Simulation summary

At the DFT (LDA) level, monoclinic Al3Ga2ScN6 [#8] shows a calculated widest DOS gap near the Fermi level EF of 3.132 eV and a calculated HOMO-LUMO gap of 3.132 eV.

At the DFT-PBEsol level, Si substituting for Ge (site 1 of 2) in Ge [P43212] (1 in 24) shows a calculated widest DOS gap near the Fermi level EF of 0.293 eV and a calculated HOMO-LUMO gap of 0.293 eV.

When undoped AlN (wurtzite, P63mc) is measured, the band gap is 6.2 eV (300 K, direct). According to HSEsol, a neutral V_N center in wurtzite AlN (calculated in a cell of 36 atoms) has a calculated widest DOS gap near the Fermi level EF of 3.690 eV and a calculated HOMO-LUMO gap of 0.000 eV.

According to r²SCAN+rVV10, a neutral Li vacancy in LiAuO [Cmme] (24-atom cell) has a calculated widest DOS gap near the Fermi level EF of 1.639 eV and a calculated HOMO-LUMO gap of 0.000 eV.

In experiments on GaAlO3 (alloy, R-3c), the band gap is 6.45 eV (film, XPS energy-loss onset). According to optB88-vdW, a neutral Al-on-Ga antisite in monoclinic GaAlO3 [C2/m] (30-atom cell) has a calculated widest DOS gap near the Fermi level EF of 3.458 eV and a calculated HOMO-LUMO gap of 3.458 eV.

According to PBE0, tetragonal ZnBaSbF [#129] has a calculated widest DOS gap near the Fermi level EF of 1.030 eV and a calculated HOMO-LUMO gap of 1.030 eV.

In the lab, unstrained Si (diamond cubic, Fd-3m) shows a band gap of 1.12 eV (300 K, absorptance spectroscopy with Tauc analysis). At the DFT-HSE06 level, rhombohedral Si [#166] (with +1% equibiaxial strain applied parallel to (111)) (remark: doubtful: the k-points may have missed a band edge, or a crossing of bands) shows a calculated widest DOS gap near the Fermi level EF of 1.187 eV and a calculated HOMO-LUMO gap of 1.187 eV.

At the SCAN level, a neutral V_H center in a sheet of LiOH (calculated in a cell of 24 atoms) shows a calculated widest DOS gap near the Fermi level EF of 2.499 eV and a calculated HOMO-LUMO gap of 2.029 eV.

At the DFT (LDA) level, a neutral V_B center (site 2 of 2) in monoclinic Al3GaB2N6 [#8] (calculated in a cell of 36 atoms) shows a calculated widest DOS gap near the Fermi level EF of 3.726 eV and a calculated HOMO-LUMO gap of 0.016 eV.

According to AM05, a Ti_Sb center (3-fold site) in a sheet of Sb2S3 (1/12 substitution) has a calculated widest DOS gap near the Fermi level EF of 1.094 eV and a calculated HOMO-LUMO gap of 0.000 eV.

At the WC level, a P_N center in orthorhombic KCNS [#57] (1/8 substitution) shows a calculated widest DOS gap near the Fermi level EF of 2.760 eV and a calculated HOMO-LUMO gap of 2.760 eV.

According to DFT-r2SCAN, a Re_Mo center in trigonal MoWS3Se [#156] (1/4 substitution) has a calculated widest DOS gap near the Fermi level EF of 0.659 eV and a calculated HOMO-LUMO gap of 0.000 eV.

According to HSE06@PBE, a neutral V_O center (site 3 of 4) in monoclinic GeSiO4 [#4] (calculated in a cell of 24 atoms) has a calculated widest DOS gap near the Fermi level EF of 5.414 eV and a calculated HOMO-LUMO gap of 5.414 eV.

According to HSE06+D3(BJ)-ATM, a Sr_Na center in monoclinic NaOH [#11] (1/16 substitution) (remark: doubtful: the moment doesn't fit the electron count, so bands are partly filled on this k-mesh) has a calculated widest DOS gap near the Fermi level EF of 3.838 eV, a calculated HOMO-LUMO gap of 0.000 eV, a total magnetization of the cell of 0.750 μB and a largest local magnetic moment (spin contribution) of 0.012 μB.

Experimentally, Al0.5In0.5N (alloy, wurtzite, P63mc) has an optical gap of 2.56 eV (film, sputtered on sapphire, degenerate n-type 10^20-10^21 cm-3, Burstein-Moss shifted). According to DFT-HSE06, trigonal AlInN2 [#156] has a calculated widest DOS gap near the Fermi level EF of 1.364 eV and a calculated HOMO-LUMO gap of 1.364 eV.

At the DFT-PBEsol level, a neutral V_Zn center in tetragonal ZnNaAs [#129] (24-atom simulation cell, +2.25% equibiaxial strain parallel to (001)) shows a calculated widest DOS gap near the Fermi level EF of 0.379 eV and a calculated HOMO-LUMO gap of 0.000 eV.

At the HSE06@PBE level, Cd4Se3S [P-43m] shows a calculated widest DOS gap near the Fermi level EF of 1.497 eV and a calculated HOMO-LUMO gap of 1.497 eV.

As measured, undoped V2ZnO6 (C2/m) has a band gap of 2.09 eV (powder, diffuse reflectance). At the DFT (LDA) level, a neutral Vac_Zn center in monoclinic V2ZnO6 [#5] (calculated in a cell of 36 atoms) shows a calculated widest DOS gap near the Fermi level EF of 2.535 eV and a calculated HOMO-LUMO gap of 0.000 eV.

In the lab, undoped CrSi2 (C40, P6222) shows a band gap of 0.35 eV (single crystal). At the r²SCANh level, Re substituting for Cr in C40 CrSi2 [P6222] (1 in 9) (remark: doubtful: the k-mesh, or the interpolation on it, may be too coarse) shows a calculated widest DOS gap near the Fermi level EF of 0.497 eV, a calculated HOMO-LUMO gap of 0.000 eV, a total magnetization of the cell of 0.250 μB and a largest local magnetic moment (spin contribution) of 0.444 μB.

In the lab, PbO (Pbcm) shows a band gap of 2.7 eV (β-PbO massicot, orthorhombic). At the HSE06@PBE level, beta-PbO shows a calculated widest DOS gap near the Fermi level EF of 2.901 eV and a calculated HOMO-LUMO gap of 2.901 eV.

At the DFT (LDA) level, rhombohedral ZnCdTe2 [#160] shows a calculated widest DOS gap near the Fermi level EF of 0.514 eV and a calculated HOMO-LUMO gap of 0.514 eV.

Experimentally, Al0.40Ga0.60As (alloy, F-43m) has a band gap of 1.92 eV (film, 296 K, band-edge photoluminescence peak energy, composition by AES). According to HSE03, monoclinic Ga3Al2As5 [#8] has a calculated widest DOS gap near the Fermi level EF of 1.248 eV and a calculated HOMO-LUMO gap of 1.248 eV.

At the PBEsol0 level, tetragonal GeSi5N8 [#82] shows a calculated widest DOS gap near the Fermi level EF of 5.808 eV and a calculated HOMO-LUMO gap of 5.808 eV.

At the HSE06@PBE level, a neutral Zn_Cd center in rhombohedral Sn2ZnCdO6 [#146] (calculated in a cell of 40 atoms) shows a calculated widest DOS gap near the Fermi level EF of 2.896 eV and a calculated HOMO-LUMO gap of 2.896 eV.